First-principles data

- K2Cd2OSe2 [C2/m, #12], (010) plane strained biaxially by -1.5%: hybrid DFT (HSE06) lattice parameter a 12.96 angstrom, b-axis lattice constant 4.268 angstrom, c-axis lattice parameter 7.498 angstrom, mass density 4.475 g/cm3, nearest-neighbor distance averaged over all atoms 2.480 angstrom, shortest O–neighbor distance in the first coordination shell 2.101 angstrom
- WO3 [Pbcm], -1.5% uniaxial strain along [100]: hybrid DFT (HSE06) lattice parameter a 3.843 angstrom, b-axis lattice constant 7.731 angstrom, c-axis lattice parameter 7.432 angstrom, mass density 6.975 g/cm3, nearest-neighbor distance averaged over all atoms 1.788 angstrom, shortest O–neighbor distance in the first coordination shell 1.754 angstrom [measured: unstrained WO3 (P21/c): density 7.16 g/cm³ (specific gravity)]
- GaAl2N2P [Cm, #8], (100) plane strained biaxially by +2.4%: DFT (r2SCAN) lattice parameter a 11.06 angstrom, b-axis lattice constant 3.440 angstrom, c-axis lattice parameter 4.849 angstrom, mass density 3.638 g/cm3, nearest-neighbor distance averaged over all atoms 1.994 angstrom, shortest Ga–neighbor distance in the first coordination shell 2.011 angstrom
- CaLaIrCu [Amm2, #38]: DFT (r2SCAN) lattice parameter a 4.120 angstrom, b-axis lattice constant 4.091 angstrom, c-axis lattice parameter 11.16 angstrom, mass density 7.673 g/cm3, nearest-neighbor distance averaged over all atoms 2.795 angstrom
- CuAgCoBr4 [I-4, #82]: hybrid DFT (HSE06) lattice parameter a 6.104 angstrom, c-axis lattice parameter 11.07 angstrom, mass density 4.428 g/cm3, nearest-neighbor distance averaged over all atoms 2.479 angstrom, shortest Ag–neighbor distance in the first coordination shell 2.724 angstrom, longest Ag–neighbour distance in the first coordination sphere 2.724 angstrom
- Sr2GeSe4 [Ama2, #40]: DFT (r2SCAN) lattice parameter a 10.36 angstrom, b-axis lattice constant 10.66 angstrom, c-axis lattice parameter 7.460 angstrom, mass density 4.543 g/cm3, nearest-neighbor distance averaged over all atoms 2.556 angstrom [measured: a = 10.284, b = 10.543, c = 7.411 Å (X-ray diffraction, on the paper's own axes), density 4.66 g/cm³ (orthorhombic, calculated from lattice parameters)]
- Sr2Hf3O8 [C2/m, #12], at a pressure of 1.5 GPa: DFT (r2SCAN) lattice parameter a 11.79 angstrom, b-axis lattice constant 6.496 angstrom, c-axis lattice parameter 5.436 angstrom, mass density 7.159 g/cm3, nearest-neighbor distance averaged over all atoms 2.120 angstrom, shortest Hf–neighbor distance in the first coordination shell 2.033 angstrom
- CuHf2Sb3 [P-4m2]: DFT (r2SCAN) lattice parameter a 3.905 angstrom, c-axis lattice parameter 8.543 angstrom, mass density 10.02 g/cm3, nearest-neighbor distance averaged over all atoms 2.870 angstrom [measured: a = 3.922, c = 8.595 Å (diffraction)]
- double perovskite LiLa2NbO6, (001) plane strained biaxially by +1%: DFT (r2SCAN) lattice parameter a 5.676 angstrom, b-axis lattice constant 5.835 angstrom, c-axis lattice parameter 9.685 angstrom, mass density 6.030 g/cm3, nearest-neighbor distance averaged over all atoms 2.086 angstrom, shortest Nb–neighbor distance in the first coordination shell 1.987 angstrom [measured: LiLa2NbO6 (P21/c): a = 5.616, b = 5.767 Å (293 K, neutron powder diffraction, on the paper's own axes)]
- ZrSn2S2Se4 [P3m1, #156], +2.4% uniaxial strain parallel to [0001]: r2SCAN+D3(BJ) lattice parameter a 3.760 angstrom, c-axis lattice parameter 18.76 angstrom, mass density 5.121 g/cm3, nearest-neighbor distance averaged over all atoms 2.647 angstrom, shortest S–neighbor distance in the first coordination shell 2.571 angstrom, longest S–neighbour distance in the first coordination sphere 2.605 angstrom
- TiTaMoRu [P4mm, #99]: DFT (r2SCAN) lattice parameter a 3.144 angstrom, c-axis lattice parameter 6.333 angstrom, mass density 11.30 g/cm3, nearest-neighbor distance averaged over all atoms 2.721 angstrom
- HfSnSe2Te2 [C2/m, #12], (100) plane strained biaxially by -1%: rVV10 lattice parameter a 14.60 angstrom, b-axis lattice constant 3.891 angstrom, c-axis lattice parameter 7.235 angstrom, mass density 6.609 g/cm3, nearest-neighbor distance averaged over all atoms 2.831 angstrom, shortest Sn–neighbor distance in the first coordination shell 2.902 angstrom
- ScGaAl2N4 [R3m, #160]: DFT (r2SCAN) lattice parameter a 3.193 angstrom, c-axis lattice parameter 31.70 angstrom, mass density 3.999 g/cm3, nearest-neighbor distance averaged over all atoms 1.929 angstrom, shortest Sc–neighbor distance in the first coordination shell 2.026 angstrom, longest Sc–neighbour distance in the first coordination sphere 2.129 angstrom
- Hf2ZrCN [R3m, #160]: DFT (r2SCAN) lattice parameter a 3.274 angstrom, c-axis lattice parameter 23.59 angstrom, mass density 10.79 g/cm3, nearest-neighbor distance averaged over all atoms 2.275 angstrom
- TaRh2 [Cmcm, #63], (010) plane strained biaxially by -2.4%: DFT (r2SCAN) lattice parameter a 3.710 angstrom, b-axis lattice constant 12.37 angstrom, c-axis lattice parameter 3.838 angstrom, mass density 14.59 g/cm3, nearest-neighbor distance averaged over all atoms 2.647 angstrom, shortest Ta–neighbor distance in the first coordination shell 2.631 angstrom
- V2WMo [Fm-3m, #225]: DFT (r2SCAN) lattice parameter a 6.122 angstrom, mass density 11.05 g/cm3, nearest-neighbor distance averaged over all atoms 2.651 angstrom, shortest W–neighbor distance in the first coordination shell 2.651 angstrom, longest W–neighbour distance in the first coordination sphere 2.651 angstrom
- RbMgAgTe2 [I-4m2], +0.5% uniaxial strain along [001]: DFT (r2SCAN) lattice parameter a 4.546 angstrom, c-axis lattice parameter 15.67 angstrom, mass density 4.847 g/cm3, nearest-neighbor distance averaged over all atoms 3.065 angstrom, shortest Te–neighbor distance in the first coordination shell 2.860 angstrom, longest Te–neighbour distance in the first coordination sphere 2.860 angstrom
- MgO [Fm-3m]: hybrid DFT (HSE06) lattice parameter a 4.201 angstrom, mass density 3.610 g/cm3, nearest-neighbor distance averaged over all atoms 2.101 angstrom, mean separation ⟨d⟩ between magnesium and its 6 closest neighbors 2.101 angstrom [measured: a = 4.213 Å (bulk), density 3.5 g/cm³ (pore-free)]
- In4NPAs2 [P-42m, #111]: DFT (r2SCAN) lattice parameter a 5.769 angstrom, c-axis lattice parameter 5.786 angstrom, mass density 5.641 g/cm3, nearest-neighbor distance averaged over all atoms 2.382 angstrom
- Mn2FeAl [F-43m, #216]: DFT (r2SCAN) lattice parameter a 5.980 angstrom, mass density 5.985 g/cm3, nearest-neighbor distance averaged over all atoms 2.589 angstrom
- Ba2SrInO [P4/mmm]: DFT (r2SCAN) (remark: doubtful: two programs disagree under PBEsol) lattice parameter a 5.572 angstrom
- ZnAl2O4 spinel [Fd-3m, #227]: hybrid DFT (HSE06) lattice parameter a 8.081 angstrom, mass density 4.616 g/cm3, nearest-neighbor distance averaged over all atoms 1.917 angstrom, shortest Al–neighbor distance in the first coordination shell 1.912 angstrom, longest Al–neighbour distance in the first coordination sphere 1.912 angstrom [measured: a = 8.1 Å (H1_1 (spinel type), diffraction), density 4.62 g/cm³ (gahnite, 298 K, specific gravity)]
- Mg2AgAlSe4 [I-42m, #121], (001) plane strained biaxially by +2.4%: DFT (r2SCAN) lattice parameter a 6.139 angstrom, c-axis lattice parameter 10.93 angstrom, mass density 4.027 g/cm3, nearest-neighbor distance averaged over all atoms 2.484 angstrom, shortest Al–neighbor distance in the first coordination shell 2.400 angstrom, longest Al–neighbour distance in the first coordination sphere 2.400 angstrom
- Hf2CS MAX phase: DFT (r2SCAN) lattice parameter a 3.378 angstrom, c-axis lattice parameter 12.02 angstrom, mass density 11.21 g/cm3, nearest-neighbor distance averaged over all atoms 2.381 angstrom, minimum distance from Hf to any other atom 2.289 angstrom [measured: a = 3.36, c = 11.99 Å (MAX phase)]
- NaAgF6 [R-3m, #166], at a pressure of 1.5 GPa: DFT (r2SCAN) lattice parameter a 7.249 angstrom, c-axis lattice parameter 6.623 angstrom, mass density 4.046 g/cm3, nearest-neighbor distance averaged over all atoms 1.980 angstrom, mean distance between the sodium site and the 12 closest atoms 2.657 angstrom
- Sc6AlGaSi4 [C2/m], -1.6% biaxial strain in the (001) plane: DFT (r2SCAN) lattice parameter a 5.509 angstrom, b-axis lattice constant 14.09 angstrom, c-axis lattice parameter 5.621 angstrom, mass density 3.647 g/cm3, nearest-neighbor distance averaged over all atoms 2.699 angstrom, shortest Al–neighbor distance in the first coordination shell 2.665 angstrom
- PdAuIn2 [P-3m1, #164]: DFT (r2SCAN) lattice parameter a 4.229 angstrom, c-axis lattice parameter 5.487 angstrom, mass density 10.41 g/cm3, nearest-neighbor distance averaged over all atoms 2.751 angstrom, shortest In–neighbor distance in the first coordination shell 2.758 angstrom, longest In–neighbour distance in the first coordination sphere 2.845 angstrom
- HfTiVN3 [P3m1], +1.6% biaxial strain in the (0001) plane: DFT (r2SCAN) lattice parameter a 3.115 angstrom, c-axis lattice parameter 7.238 angstrom, mass density 8.715 g/cm3, nearest-neighbor distance averaged over all atoms 2.146 angstrom, shortest Hf–neighbor distance in the first coordination shell 2.188 angstrom, longest Hf–neighbour distance in the first coordination sphere 2.222 angstrom
- Pb5S3Se2 [R-3m, #166]: DFT (r2SCAN) lattice parameter a 4.282 angstrom, c-axis lattice parameter 52.43 angstrom, mass density 7.721 g/cm3, nearest-neighbor distance averaged over all atoms 3.019 angstrom, shortest S–neighbor distance in the first coordination shell 2.996 angstrom, longest S–neighbour distance in the first coordination sphere 3.000 angstrom
- CuAuCdSiTe4 [I-4]: DFT (r2SCAN) lattice parameter a 6.243 angstrom, c-axis lattice parameter 12.05 angstrom, mass density 6.444 g/cm3, nearest-neighbor distance averaged over all atoms 2.618 angstrom
- Y3In3ZrTe8 [R-3m, #166]: DFT (r2SCAN) lattice parameter a 8.663 angstrom, c-axis lattice parameter 24.17 angstrom, mass density 5.464 g/cm3, nearest-neighbor distance averaged over all atoms 3.077 angstrom
- ZrIrCuAl [F-43m, #216]: DFT (PBEsol) lattice parameter a 6.258 angstrom, mass density 10.14 g/cm3, nearest-neighbor distance averaged over all atoms 2.710 angstrom